formula, symmetry, system, theory, remark, ionization potential [eV], observed
HfSn2S6, P-31m, "isolated sheet, 1 layer", rVV10, -, 7.0, -
(100)-oriented Rb2SiH5F surface, I4mm, 8.6 Å film, HSE06, -, 5.0, -
(110)-oriented sphalerite ZnTe surface, -, 4.3 Å film, r2SCAN, -, 5.6, ionisation energy 5.76 eV ((110) face)
(001)-oriented Ca2SiO4 surface, C2/c, 14.9 Å film, HSE06, -, 7.6, -
(001)-oriented RbNaMgO2 surface, C2/c, 6.9 Å film, HLE16, -, 4.1, -
(110)-oriented SnGe2Se2Te surface, Cmc21, 11.4 Å film, HSE06, -, 4.7, -
HfZr2S3Se3, Cm, "sheet, 2 layers", r2SCAN+D3(BJ), doubtful, 6.1, -
W2SeTe3, Pmc21, "sheet, 2 layers", HSE06, doubtful, 4.7, -
(110)-oriented BaGeP2 surface, I-42d, 5.1 Å film, r2SCAN, -, 4.3, -
K2NaNbSe4, -, "(100)-oriented slab, about 12 Å thick (on the ordered crystal's own axes), with Te for the outermost Se", r2SCAN, -, 5.9, -
PoBiBr, P3m1, "isolated sheet, 2 layers", rVV10, doubtful, 4.5, -
Hf3S5Te, P31m, "isolated sheet, 2 layers", r2SCAN+D3(BJ), doubtful, 6.1, -
(10-10)-oriented CsNiI3 surface, P63/mmc, 20.5 Å film, r2SCAN+rVV10, not the ground state, 4.8, -
(100)-oriented ordered ZnS0.25Te0.75 surface, I-42m, 14.7 Å film, HSE12s, -, 5.0, -
SnSe5, C2/m, "isolated sheet, 4 layers", r2SCAN, -, 5.9, -
(100)-oriented zircon-type YbVO4 surface, -, 3.5 Å film, PBEsol, 4f levels left out, 7.1, -
Ga5N2As2Sb, R3m, "(11-20) surface, 5.6 Å film", WC, -, 4.9, -
(11-20)-oriented LaTlSeTe surface, R3m, 8.9 Å film, rSCAN, -, 4.8, -
GeBi2Se4, R-3m, "isolated sheet, 1 layer", LDA, -, 5.8, -
1T-VBr2, -, "isolated sheet, 1 layer", rVV10, not the ground state, 4.7, -
Sb6S4Te5, Cm, "isolated sheet, 1 layer", mBEEF, doubtful, 5.5, -
(111)-oriented Sr2RuH6 surface, Fm-3m, 13.0 Å film, HISS+SOC, -, 4.5, -
(100)-oriented MnZn2N3 surface, Cmc21, 9.4 Å film, r2SCAN, not the ground state, 4.6, -
(110)-oriented Cs2AgIrCl6 surface, Fm-3m, 10.7 Å film, sX-LDA, -, 6.8, -
(311)-oriented CaF2 surface, Fm-3m, 11.4 Å film, PBEsol, -, 7.3, "CaF2 (Fm-3m): ionisation energy 11.96 eV (printed as work function, counted from valence band top)"
CsLi2BiBr6, R-3, "(11-20) surface, 3.5 Å film", r2SCAN+rVV10, -, 6.8, -
Na4InBr5, I4/m, "(100) surface, 14.4 Å film", HSE06, -, 4.6, -
CdCl2, R-3m, "isolated sheet, 3 layers", r2SCAN+D3(BJ), -, 8.3, -
KLiTlSb, R3m, "(11-20) surface, 9.4 Å film", r2SCAN, -, 3.4, -
(001)-oriented Pb5Sn2Se7 surface, C2/m, 9.5 Å film, MS0, -, 4.6, -
(11-20)-oriented RaCa2As2 surface, P-3m1, 7.3 Å film, HSE06, -, 3.9, -
(010)-oriented Na2US3 surface, C2/m, 11.9 Å film, r2SCAN, -, 4.2, -